At the DD-r2SCANH level, Sr5Se4Te [Immm] (on the lattice of Ba5Se4Te) shows a computed smallest direct gap of 3.732 eV.
According to DD-r2SCANH, MgO [Fm-3m] has a computed smallest direct gap of 8.504 eV. In experiments on it, the band gap is 7.7 eV (rock salt).
According to HSE, GaNaAsH [P3m1] has a computed smallest direct gap of 2.205 eV.
At the evGW0@r2SCAN level, BeMg3S2Se2 [R3m] shows a computed smallest direct gap of 4.443 eV.
At the HSE level, TiRbFrCl6 [F-43m] (same cell size and shape as FrCsTiCl6) shows a computed smallest direct gap of 3.698 eV.
According to HSE, GaInSb2O8 [P-1] has a computed smallest direct gap of 2.939 eV.
According to HSE, Mg2Si [Fm-3m] (+3% isotropic strain within the (110) plane) has a computed smallest direct gap of 1.983 eV, an energy relative to the unstrained cell of 15.37 meV/atom and a mean in-plane stress, positive in tension of 3.663 GPa. Experiment gives unstrained Mg2Si (fluorite, Fm-3m) a smallest direct gap of 2.1 eV (Γ15 to Γ1 transition, from optical spectra).
At the SCAN0 level, NbAlO4 [P2/c] (-1% isotropic strain within the (100) plane) shows a computed smallest direct gap of 6.024 eV.
At the rVV10 level, SO2 [Pmc21] shows a computed smallest direct gap of 4.041 eV.
According to HISS, SnSTe [F-43m] (remark: doubtful) has a computed smallest direct gap of 0.681 eV.
At the vdW-DF2 level, AgC2N3 [Pnma] (+1% isotropic strain within the (001) plane) shows a computed smallest direct gap of 3.829 eV.
According to mBJ, CSe [Pnma] (1 GPa) has a computed smallest direct gap of 2.663 eV.
According to DSH, MgAg2SnS4 [P-42m] (-1% biaxial strain in the (001) plane) has a computed smallest direct gap of 2.254 eV.
At the r2SCAN+SOC level, Ga3P2Sb [P-4m2] (same cell size and shape as Al3P2Sb) shows a computed smallest direct gap of 0.575 eV. Measurements on Ga3P2Sb (alloy, F-43m) find a band gap of 1.7 eV (film, spectroscopic ellipsometry).
At the HSE level, AlTl2LiF6 [Fm-3m] shows a computed smallest direct gap of 5.596 eV.
At the TASK level, Be4MgS2Se3 [Imm2] (same cell size and shape as CdBe4S2Se3) shows a computed smallest direct gap of 3.981 eV.